Crystal, Symmetry, Case, Method, Remark, Result, observed
YGaAl2N4, P-42m, -, RPBE, -, harmonic average of the effective mass of holes over crystal directions 1.536 m_e, -
CaMgNF, I-4m2, -, DFT-r2SCAN, -, harmonic average of the effective mass of holes over crystal directions 0.908 m_e, -
Mg5Ge3O8, Cm, external pressure of 1 GPa, rev-vdW-DF2, -, harmonic average of the effective mass of holes over crystal directions 5.496 m_e, -
AuSbSSe, R3m, external pressure of 4 GPa, DFT-PBEsol, doubtful: the gap is so narrow that the bands may be inverted, harmonic average of the effective mass of holes over crystal directions 0.521 m_e, -
InGa5N6, Cm, -, DFT-PBE, -, harmonic average of the effective mass of holes over crystal directions 0.365 m_e, -
Hf2ZrSiO8, I-4m2, -, DFT-PBE, doubtful, harmonic average of the effective mass of holes over crystal directions 3.040 m_e, -
SnSiGe2O8, P-1, -, DFT-PBE, -, harmonic average of the effective mass of holes over crystal directions 1.407 m_e, -
YSc2In2N5, Imm2, ε_biax = -1% in the (001) plane, DFT (LDA), -, harmonic average of the effective mass of holes over crystal directions 0.360 m_e; energy relative to the unstrained structure 3.183 meV per atom; average in-plane stress (tensile positive) -4.281 GPa, -
Sr2ZrHfO6, Fm-3m, -, mBJ, -, harmonic average of the effective mass of holes over crystal directions 1.488 m_e, -
W3MoS8, Imm2, -, GFN1-xTB (tight binding), -, harmonic average of the effective mass of holes over crystal directions 1.014 m_e, -
Mg2ZnSTe2, P3m1, -, DFT-PBEsol, -, harmonic average of the effective mass of holes over crystal directions 0.340 m_e, -
WMoO4, P-6m2, -, DFT-PBE, -, harmonic average of the effective mass of holes over crystal directions 0.508 m_e, -
β-tridymite SiO2, P63/mmc, -2.4% uniaxial strain along [11-20], DFT-PBEsol, doubtful, harmonic average of the effective mass of holes over crystal directions 1.485 m_e, -
Sn2GeSe6, -, "two-dimensional (2D) nanosheet, biaxial strain ε∥ = +3%", DFT-PBEsol, -, harmonic average of the effective mass of holes over crystal directions 0.352 m_e; energy relative to the unstrained structure 17.99 meV per atom; average in-plane stress (tensile positive) 2.258 N/m, -
moschelite (HgI), I4/mmm, [100] axis strained uniaxially by +1.5%, LAK, -, harmonic average of the effective mass of holes over crystal directions 0.602 m_e, -
SnSiS4, C2, -, PBE+D3, doubtful, harmonic average of the effective mass of holes over crystal directions 1.472 m_e, -
delafossite CuAlO2, R-3m, -, DFT-r2SCAN, doubtful, harmonic average of the effective mass of holes over crystal directions 1.942 m_e, "hole mass = 0.9 m_e (delafossite 3R, single crystal, in the basal plane, 300 K, ARPES)"
Sn3SiO8, Cmmm, ε_biax = +1% in the (100) plane, DFT-PBE, -, harmonic average of the effective mass of holes over crystal directions 1.604 m_e; energy relative to the unstrained structure 3.180 meV per atom; average in-plane stress (tensile positive) 4.667 GPa, -
YLuAl2O6, P-3m1, [0001] axis strained uniaxially by +3.6%, DFT-r2SCAN, -, harmonic average of the effective mass of holes over crystal directions 1.321 m_e; energy relative to the unstrained structure 8.017 meV per atom; tension-positive uniaxial stress 6.442 GPa, -
In2GaAlN4, Cm, "uniaxial [100] strain of +2.25%, laterally clamped", DFT-PBE, -, harmonic average of the effective mass of holes over crystal directions 0.245 m_e; energy relative to the unstrained structure 5.059 meV per atom; tension-positive uniaxial stress 5.455 GPa, -
NaBiPb2O6, P4mm, -, DFT-r2SCAN, doubtful, harmonic average of the effective mass of holes over crystal directions 1.652 m_e, -
HfZrSnSe6, P3m1, -, optB88-vdW, doubtful: the gap is so narrow that the bands may be inverted, harmonic average of the effective mass of holes over crystal directions 0.447 m_e, -
CdBe3SSe3, R3m, -, DFT-PBEsol, -, harmonic average of the effective mass of holes over crystal directions 0.463 m_e; Voigt–Reuss–Hill shear modulus 35.69 GPa; E_Hill 92.23 GPa; elastic stiffness coefficient c11 124.1 GPa; elastic stiffness coefficient c12 47.10 GPa, -
Ag3SiP7, P2_1/m, -, DFT-r2SCAN, -, harmonic average of the effective mass of holes over crystal directions 0.551 m_e, -
6H-ZnS, -, "ε_biax = -4.5% in the (0001) plane, all other strains zero", DFT-PBE, -, harmonic average of the effective mass of holes over crystal directions 0.441 m_e; energy relative to the unstrained structure 50.28 meV per atom; average in-plane stress (tensile positive) -9.304 GPa, unstrained ZnS (phase not stated): hole mass = 0.59 m_e
ZrSnS2Se2, P-3m1, -, rev-vdW-DF2, doubtful: the gap is so narrow that the bands may be inverted, harmonic average of the effective mass of holes over crystal directions 0.513 m_e, -
MgPbSe2, R3m, -, RPBE, -, harmonic average of the effective mass of holes over crystal directions 0.728 m_e, -
In2GaAl3As6, Cm, ε_biax = +1% in the (010) plane, DFT-PBE, doubtful, harmonic average of the effective mass of holes over crystal directions 0.083 m_e, -
alpha-Ga2O3, R-3c, -, r²SCAN+D3(BJ), -, harmonic average of the effective mass of holes over crystal directions 1.377 m_e, -
Zr3TiO8, Amm2, "-1.5% uniaxial strain along [100], other dimensions held", optB88-vdW, doubtful, harmonic average of the effective mass of holes over crystal directions 1.671 m_e, -
BiSbSeTe2, -, "two-dimensional (2D) nanosheet, biaxial strain ε∥ = +4%", rSCAN, -, harmonic average of the effective mass of holes over crystal directions 0.634 m_e, -
anti-K2NiF4-type Ca4P2O, -, ε_biax = +2.25% in the (110) plane, GLLB-SC, -, harmonic average of the effective mass of holes over crystal directions 0.529 m_e, -